TaCuS3 [#62] by r2SCAN+D4 -> magnetic moment per atom 0.0 μB/atom
BaFe2O4 [Cmc21] by r2SCAN+U -> crystallographic density Dx 4.77 g/cm^3, energy above the lowest-energy combination of other phases -28 meV atom⁻¹; vs observed: density = 4.806 g/cm³ (orthorhombic, X-ray density, XRD Rietveld refinement)
VSb [#63] by PBE -> cell volume per atom 21 Å³ per atom
B31 NiSi by r2SCAN -> bulk modulus K 181 GPa; vs observed: bulk modulus = 165 GPa (powder, 300 K, synchrotron X-ray diffraction in a diamond anvil cell)
chalcopyrite CuInSe2 [I-42d] by r2SCAN -> formation enthalpy -0.6 eV/atom; vs observed: formation enthalpy = -200 kJ/mol
EuSe [#221] by r2SCAN+rVV10 -> crystallographic density Dx 7.53 g/cm^3, energy above the lowest-energy combination of other phases 287 meV atom⁻¹, E_coh per atom 4.62 eV/atom, electronic DOS g(EF) 0.24 per eV per atom; vs observed: EuSe (Fm-3m): cohesive energy = 861.8 kJ/mol (atomisation enthalpy at 298.15 K, weighted average of three measurements, Knudsen effusion mass spectrometry); EuSe (rock salt, Fm-3m): density = 6.44 g/cm³
TiAlNaO4 [#174] by r2SCAN -> crystallographic density Dx 3.92 g/cm^3, energy above the lowest-energy combination of other phases 52 meV atom⁻¹, E_coh per atom 5.96 eV/atom
PdBr4 [#65] by HSE06 -> calculated direct band gap 0.14 eV
Li4SiO4 [#215] by HSE06 -> calculated bandgap 7.4 eV
Tl5AsS4 [Cmc21] by PBEsol -> crystallographic density Dx 7.35 g/cm^3
AlLi2NaF6 [#86] by PBE0 -> magnetic moment per atom 0.0 μB/atom
CrO2 [#205] by r2SCAN -> crystallographic density Dx 5.32 g/cm^3, energy above the lowest-energy combination of other phases 167 meV atom⁻¹, E_coh per atom 5.07 eV/atom, electronic DOS g(EF) 0.15 per eV per atom; vs observed: CrO2 (P42/mnm): density = 4.8 g/cm³ (powder), cohesive energy = 5.16 eV per atom
Ba4Sb2O [I4mm] by r2SCAN -> magnetic moment per atom 0.0 μB/atom
Co2(OH)3Cl [R-3m] by r2SCAN -> maximum on-site magnetic moment 2.60 μB, saturation magnetization 0.36 T, FM stabilisation energy against the most favourable competing order -6 meV per magnetic atom
BiTlPd6 [#123] by r2SCAN -> formation enthalpy -0.3 eV/atom
Na3BO3 [#176] by r2SCAN -> formation enthalpy -2.1 eV/atom
CsSbF6 [#148] by G0W0@r2SCAN -> minimum over k of Ec(k) − Ev(k) in r2SCAN-based G0W0 10.67 eV, minimum direct gap minus fundamental gap from G0W0 on top of r2SCAN 0.08 eV
TiCrO3 [#10] by r2SCAN+U -> calculated bandgap 1.2 eV
MoEuO4 [#88] by r2SCAN -> magnetic moment per atom 1.2 μB/atom
KCrCl3 [C2/c] by r2SCAN+U -> maximum on-site magnetic moment 3.47 μB, saturation magnetization 0.38 T, FM stabilisation energy against the most favourable competing order 6.3 meV per magnetic atom
LaHSe [#194] by r2SCAN+rVV10 -> crystallographic density Dx 6.19 g/cm^3, energy above the lowest-energy combination of other phases -109 meV atom⁻¹, E_coh per atom 4.87 eV/atom
KPd2SiTe4 [I-42m] by r2SCAN -> cell volume per atom 28 Å³ per atom
AlCaF5 [#20] by PBE -> crystallographic density Dx 2.64 g/cm^3, energy above the lowest-energy combination of other phases 64 meV atom⁻¹, E_coh per atom 5.24 eV/atom
AlRbS2 [#15] by r2SCAN+rVV10 -> cell volume per atom 28 Å³ per atom